First-principles data

PET-OMat-S (machine-learned potential) gives AuIn2Ni3 (P6/mmm) a K_0 of 109 GPa. SevenNet-l3i5 (machine-learned potential) predicts that GaHNaSb (P63mc) has a K_0 of 21 GPa. DFT (PBEsol) gives La3Cu2Li4 (C2/m) a K_0 of 24 GPa. DFT-LDA predicts that AlFe3Mg2 (R-3m) has a K_0 of 112 GPa. MACE-MPA-0 (machine-learned potential) predicts that CoHfScZn (P4mm) has a K_0 of 90 GPa. DFT (PBEsol) predicts that Nb2Si6Ta (I212121) (I212121 ordered phase, 67% dissimilar pairs) has a K_0 of 191 GPa. PET-OMat-S (machine-learned potential) predicts that RhCu7 (P2/m) has a K_0 of 154 GPa. PET-OMat-S (machine-learned potential) gives NiTa3 (Pm-3n) a K_0 of 192 GPa. DFT (PBEsol) gives AuNb2 (C2/m) a K_0 of 186 GPa. DFT (PBEsol) gives Ti3NbRu3Co (P4mm) a K_0 of 222 GPa. DFT (PBEsol) predicts that MnCo3 (P63/mmc) (remark: doubtful) has a K_0 of 223 GPa. r²SCAN+D3(BJ) gives CIN (R3m) a K_0 of 11 GPa. DFT (r2SCAN) gives CoIrMgSn (F-43m) a K_0 of 140 GPa. PET-OMat-S (machine-learned potential) gives NiRhTa5V (P1) (P1 ordered phase, 58% dissimilar pairs) a K_0 of 202 GPa. DFT (PBEsol) predicts that IrLiSiTi (F-43m) has a K_0 of 185 GPa. PET-OMat-S (machine-learned potential) gives Fe2NiO6Ti (R3) a K_0 of 182 GPa. hybrid DFT (HSE06) predicts that F2HK (P63/mmc) (in the TlHF2 lattice) has a K_0 of 9 GPa. Measurements on unstrained F2HK (I4/mcm) find a bulk modulus of 25.1 GPa (powder). DFT (PBEsol) predicts that Au3Si (Pm-3m) has a K_0 of 149 GPa. PET-MAD-S 1.6 (machine-learned potential) predicts that Sc5InN6 (P2/m) has a K_0 of 192 GPa. PET-MAD-S 1.6 (machine-learned potential) gives ScHfSn (P4/nmm) a K_0 of 77 GPa. EAM (force field) gives Al3CoNi (P3m1) a K_0 of 87 GPa. DFT (PBEsol) gives Al3In2P4Sb (Imm2) a K_0 of 71 GPa. hybrid DFT (HSE06) predicts that Al3Ir3Si (R-3m) has a K_0 of 218 GPa. DFT-LDA gives HS2V (R3m) a K_0 of 61 GPa.